Calculated properties

PET-MAD-S 1.6 (machine-learned potential) run on SnSi5GeC5 (Pm) finished: volume = 12.7 Å³ per atom
PET-MAD-S 1.6 (machine-learned potential) run on CrB-type YGe (Cmcm) finished: volume = 22.9 Å³ per atom
PBEsol run on ordered Cs0.25K0.75 (Fm-3m) finished: volume = 79.1 Å³ per atom
CHGNet 0.3.0 (machine-learned potential) run on CrVF6 (R-3) finished: volume = 13.1 Å³ per atom
PET-MAD-S 1.6 (machine-learned potential) run on ScZr3Si4 (Imm2) finished: volume = 17.8 Å³ per atom
PET-MAD-S 1.6 (machine-learned potential) run on Al4Mg (R-3m) finished: volume = 17.0 Å³ per atom
PBE+D3(BJ) run on GaSbSe2Te (R3m) finished: volume = 25.3 Å³ per atom
PBE+D3(BJ) run on SnZrS4 (P2/m) finished: volume = 22.3 Å³ per atom
LDA run on Ti4C3N (Pm-3m) finished: volume = 9.5 Å³ per atom
PBEsol run on LuScGe2O7 (C2) finished: volume = 12.9 Å³ per atom
PBEsol run on ordered Sc0.8In0.2N (I4/mmm) finished: volume = 11.5 Å³ per atom
SevenNet-0 (machine-learned potential) run on WCuBa2O6 (I4/m) (remark: doubtful) finished: volume = 14.1 Å³ per atom [experiment: volume = 13.37 Å³/atom (diffraction)]
MACE-MPA-0 (machine-learned potential) run on InGa3Al4O12 (R3) finished: volume = 9.6 Å³ per atom
PBEsol run on AlGa3In2As6 (Cm) finished: volume = 24.4 Å³ per atom
PET-MAD-S 1.6 (machine-learned potential) run on PdBa2O3 (Immm) finished: volume = 17.5 Å³ per atom [experiment: volume = 17.39 Å³/atom (diffraction)]
PBEsol+D3 run on Ba2SeS (P4/mmm) finished: volume = 33.1 Å³ per atom